{"compound": "Mg5S4Se", "space_group": "C2/m", "method": "HSE06+D3", "calculated Eg^dir [eV]": 3.63, "calculated band gap including spin-orbit coupling [eV]": 3.44, "density [g/cm³]": 3.17, "E_compound − E_competing phases [meV/atom]": 8}
{"compound": "GaGeSe", "space_group": "R-3m", "method": "r2SCAN+rVV10", "calculated Eg^dir [eV]": 0.64}
{"compound": "BeTe4Zn3", "space_group": "P-43m", "method": "HSEsol", "calculated Eg^dir [eV]": 2.73, "calculated band gap including spin-orbit coupling [eV]": 2.40, "density [g/cm³]": 5.63, "E_compound − E_competing phases [meV/atom]": 14}
{"compound": "As4B5P", "space_group": "R3m", "method": "HSE06+D3", "calculated Eg^dir [eV]": 3.35, "calculated band gap including spin-orbit coupling [eV]": 1.73, "density [g/cm³]": 5.00, "E_compound − E_competing phases [meV/atom]": 14}
{"compound": "O5Sc2Sr3Te", "space_group": "P4/mmm", "method": "HSE06", "calculated Eg^dir [eV]": 3.42, "calculated band gap including spin-orbit coupling [eV]": 3.15}
{"compound": "GeS2", "space_group": "Pm", "method": "HSE06", "calculated Eg^dir [eV]": 0.73}
{"compound": "cubic magnesium stannide", "method": "HSE06", "calculated Eg^dir [eV]": 2.05, "experiment": "smallest direct gap = 1.2 eV"}
{"compound": "copper tetracyanonickelate", "space_group": "Cmcm", "method": "HSE06", "calculated Eg^dir [eV]": 3.86, "experiment": "band gap = 2.7 eV (powder, diffuse reflectance edge)"}
{"compound": "Al2AsSb", "space_group": "P-4m2", "method": "HSE06", "calculated Eg^dir [eV]": 1.33, "calculated band gap including spin-orbit coupling [eV]": 1.14}
{"compound": "chrysoberyl (beryllium aluminate)", "method": "r2SCAN", "calculated Eg^dir [eV]": 7.35, "experiment": "band gap = 9.0 eV (chrysoberyl, single crystal)"}
{"compound": "InGeF7", "space_group": "P-1", "method": "HSE06", "calculated Eg^dir [eV]": 5.78, "calculated band gap including spin-orbit coupling [eV]": 5.75}
{"compound": "Na2NbO6Ta", "space_group": "R3", "method": "HSE06", "calculated Eg^dir [eV]": 5.90}
{"compound": "sulvanite Cu3NbTe4", "space_group": "P-43m", "method": "HSE06", "calculated Eg^dir [eV]": 2.02, "calculated band gap including spin-orbit coupling [eV]": 1.40}
{"compound": "bismuth arsenate", "space_group": "C2/c", "method": "HSE06", "calculated Eg^dir [eV]": 3.95, "calculated band gap including spin-orbit coupling [eV]": 3.62}
{"compound": "Ba2O7Ta2", "space_group": "Cmcm", "method": "HSE06", "calculated Eg^dir [eV]": 4.31}
{"compound": "CaCdO2", "space_group": "R-3m", "method": "HSE06", "calculated Eg^dir [eV]": 3.92, "calculated band gap including spin-orbit coupling [eV]": 3.35, "density [g/cm³]": 5.75, "E_compound − E_competing phases [meV/atom]": 2, "experiment": "Cd0.5Ca0.5O (alloy, Fm-3m): optical gap = 2.83 eV"}